DFT results

- LiCrSe2 in P-3m1: MS0 maximum spin magnetic moment on a single atom 2.998 μB
- Cr2O8Sr3 in R-3m, No. 166: r2SCAN+rVV10 (remark: doubtful: differences from other cells or methods may come from unequal k-meshes, smearings or other settings) maximum spin magnetic moment on a single atom 0.859 μB
- AgCl6Cs2Fe double perovskite, (110) facet, 14.3 Å film: PBEsol (remark: not the ground state) maximum spin magnetic moment on a single atom 3.773 μB
- Fe2O6ScSn in R3, No. 146, neutral native scandium interstitial (Sc(i)), 40-atom cell: HSE12 (remark: doubtful: the run may have ended in a false, metastable or unconverged electronic or spin state) maximum spin magnetic moment on a single atom 3.770 μB
- TaV2MoO6 in P1: PBEsol (remark: doubtful) maximum spin magnetic moment on a single atom 1.541 μB
- CoF6Os in R-3, No. 148: vdW-DF2 maximum spin magnetic moment on a single atom 2.511 μB
- Si15Sn in Cm, No. 8, neutral silicon vacancy defect (Vac(Si)) (site 11 of 15), 48-atom cell: PBEsol maximum spin magnetic moment on a single atom 0.000 μB
- Rb2OsF6 in P-3m1: r2SCAN+rVV10 maximum spin magnetic moment on a single atom 1.196 μB
- SnTiZr in I4/mmm, No. 139, (100) facet, 7.9 Å film: r2SCAN (remark: doubtful) maximum spin magnetic moment on a single atom 1.554 μB
- CsCrTe2 in R-3m, (11-20) surface, 6.2 Å film: PBEsol maximum spin magnetic moment on a single atom 3.280 μB
- In2MnTeO8 in Cmmm: r2SCAN+rVV10 maximum spin magnetic moment on a single atom 2.626 μB
- NiO3Tl in Pnma, No. 62, (001) facet, 10.4 Å film: HISS maximum spin magnetic moment on a single atom 1.078 μB
- CrKS2 in P-3m1, No. 164: WC+U maximum spin magnetic moment on a single atom 2.960 μB [expt.: CrKS2 (R-3m): ordered moment = 3.04 μB (powder, for Cr, neutron diffraction)]
- Mn2Cr3GaS8 in R-3m: r2SCAN maximum spin magnetic moment on a single atom 4.194 μB
- LiLa2FeO6 in R-3: vdW-DF-C09 (remark: not the ground state) maximum spin magnetic moment on a single atom 2.252 μB
- PdRuF6 in R-3: r2SCAN+rVV10 maximum spin magnetic moment on a single atom 1.386 μB
- O6Ti2V in P42/mnm, No. 136: PBEsol maximum spin magnetic moment on a single atom 0.713 μB
- MgMoN2 in P63/mmc, La substituting for Mo, 1 in 8: r2SCAN maximum spin magnetic moment on a single atom 0.128 μB
- BaAgNiF6 in C2: LDA maximum spin magnetic moment on a single atom 1.030 μB
- Gd3O6Y in R-3, No. 148: PBEsol maximum spin magnetic moment on a single atom 6.846 μB
- Eu2OI2 in Ibam: r2SCAN maximum spin magnetic moment on a single atom 6.781 μB
- Fr2CuF5 in P4/mmm: BLYP+U (remark: doubtful: a reported test of magnetic order or of stability may not show what is said of it) maximum spin magnetic moment on a single atom 1.173 μB
- Cr2Ga2SSe5 in Cm, No. 8: optB88-vdW maximum spin magnetic moment on a single atom 2.954 μB
- Ag2CrGaF8 in Cmmm, (010) surface, 11.4 Å film: r2SCAN maximum spin magnetic moment on a single atom 2.542 μB